First-principles data

crystal & symmetry & case & method & remark & result & observed \\
\hline
t-selenium & - & - & LDA & - & calculated largest Eg near the Fermi energy 0.698 eV; calculated occupied-unoccupied gap 0.698 eV & band gap 1.85 eV \\
TiIrCo2 & P4/mmm & - & r2SCAN & - & lattice constant a 3.657 Å; lattice constant c 3.662 Å & - \\
Ba₂LaO₉Ti₃ & P2/m & substitutional Mo on the Ti site (Mo_Ti) (site 2 of 2), sublattice concentration 1/6 & HSE06 & - & substitutional energy 3.38 eV & - \\
B2 MnPd & Pm3̄m & substitutional Si on the Pd site (Si_Pd), sublattice concentration 1/16 & AM05 & - & density of states within about 0.4 eV of the Fermi energy 0.646 states/eV per atom; net μ_spin per cell 0.000 μ_B; largest on-site spin moment 3.839 μ_B & - \\
In2Ga3P4Sb & P1 & neutral In vacancy (site 1 of 2), 30-atom cell & HISS & - & calculated occupied-unoccupied gap 0.000 eV; largest on-site spin moment 0.534 μ_B & - \\
Ga₃In₃Se₄Te₂ & Cm & isolated sheet, 1 ML & rev-vdW-DF2 & doubtful & valence band maximum below the vacuum level 5.61 eV & - \\
AuPd₄ & Immm & - & MS0 & - & density of states within about 0.4 eV of the Fermi energy 1.437 states/eV per atom & - \\
HfSSe & P1̄ & substitutional Cl on the S site (Cl_S), sublattice concentration 1/12 & HSE06+D3(BJ) & doubtful: it includes the strain energy of another functional's geometry & substitutional energy 0.23 eV & - \\